Simulation summary

compound & space group & system & experiment & method & remark & result \\
\hline
Al3Cu2NiHfSc2 & Amm2 & (010)-oriented surface, 17.9 Å film & - & HISS & - & theoretical band gap 0.0 eV \\
Nb4Ti & C2/m & (100)-oriented surface, 13.4 Å film & - & HSE06 hybrid DFT & - & density of states within about 0.2 eV of the Fermi level 0.942 states/eV per atom \\
ordered Cd0.25Zn0.75Te & Cm & (010)-oriented surface, 6.5 Å film & - & DFT (PBEsol) & - & theoretical smallest direct gap 1.733 eV \\
LiNbO3-type ReLiO3 & - & Li_Re (q = 0), 40-atom cell & - & r2SCAN meta-GGA & - & mean outward shift of the defect site's first shell of neighbours 0.162 Å; largest shift of a host atom 1.192 Å \\
Mg2SrH6 & P4/mmm & V_H (q = 0) (site 3 of 3), 72-atom cell & - & HSE06 hybrid DFT & - & theoretical widest gap near the Fermi level 1.703 eV; theoretical gap between filled and empty levels 1.437 eV; net spin moment of the cell 1 μB; largest spin moment on one atom 0.033 μB \\
Ti3NbCo4 & P4/mmm & - & - & DFT (PBEsol) & - & lattice constant a 2.892 Å; lattice constant c 12.25 Å; density 7.651 g/cm³; mean distance to the nearest neighbour 2.505 Å; mean distance from Nb to its 8 nearest neighbours 2.736 Å \\
InZnSr4 & P4/mmm & B_i (q = 0), 24-atom cell, from the pure elements & - & HSE06 hybrid DFT & doubtful: it includes the strain energy of another functional's geometry & formation energy 1.6 eV \\
Co2La3Si2N3 & I4/mmm & (100)-oriented surface, 3.8 Å film & - & HSE06 hybrid DFT & - & work function 2.3 eV \\
In5NiRh4 & P4/mmm & Pb_In (site 1 of 3), 1 in 20 & - & DFT (PBEsol) & - & density of states within about 0.4 eV of the Fermi level 0.460 states/eV per atom \\
Al4P2AsSb & P3m1 & - & - & HSE06 hybrid DFT & - & lattice constant a 4.017 Å; lattice constant c 13.25 Å; density 3.288 g/cm³; mean distance to the nearest neighbour 2.431 Å; shortest distance between two atoms 2.383 Å \\
HfP2O6Cl2 & P-3m1 & - & - & SCAN+rVV10 & - & formation energy -2.6 eV/atom \\
Ga8Pd6Mg & R-3 & (10-11)-oriented surface, 11.8 Å film & - & HSE06 hybrid DFT & - & work function 4.5 eV \\
Sr2SnO4 (distrontium stannate) & Pbam & In_Sn, 1 in 4 & undoped Sr2SnO4 (Cmce): optical gap 4.6 eV (roughly, at an unstated temperature, by optical absorption) & B3PW91 & - & theoretical widest gap near the Fermi level 3.360 eV; theoretical gap between filled and empty levels 0.458 eV; net spin moment of the cell 1 μB; largest spin moment on one atom 0.167 μB \\
perovskite zinc metagermanate & Pnma & - & - & DFT (PBEsol) & - & theoretical widest gap near the Fermi level 1.955 eV; theoretical gap between filled and empty levels 1.955 eV \\
MoTa2Ti & Immm & - & - & r2SCAN+rVV10 & - & density of states within about 0.4 eV of the Fermi level 1.092 states/eV per atom \\
VCsN2 & Fd-3m & - & - & HSE06 hybrid DFT & - & mean electron effective mass 0.28 m_e \\
AgYSe2 & P-3m1 & - & - & MACE-MPA-0+D3(BJ) (machine-learned potential) & without LO-TO splitting & highest zone-center phonon frequency 195 cm-1 \\
Co2BaN2 & I4/mcm & (101)-oriented surface, 10.0 Å film & - & r2SCAN meta-GGA & - & density of states within about 0.2 eV of the Fermi level 0.441 states/eV per atom \\
Bi2SO6 & C2/c & H_O (site 1 of 3), 2.78% H & - & DFT (PBEsol) & - & net spin moment of the cell 1 μB; largest spin moment on one atom 0.165 μB \\
In5As3Sb2 & C2/m & neutral Sb vacancy, 30-atom cell & - & DFT (PBEsol) & - & density of states within about 0.4 eV of the Fermi level 0.456 states/eV per atom \\
Fe2AlCd11 & Cm & - & - & DFT (PBEsol) & - & net magnetic moment 0.3 μB/atom \\
Al2InNAs2 & Cm & - & - & PET-MAD-S 1.6 (machine-learned potential) & - & volume 19 Å³/atom \\
Sc4ZrN4 & I4/m & neutral Zr vacancy, 36-atom cell, from the pure elements & - & r2SCAN meta-GGA & - & formation energy 3.2 eV \\
BiInS3 & Pnma & (001) surface, 6.5 Å film & - & HSE06 hybrid DFT & - & electron affinity 3.7 eV \\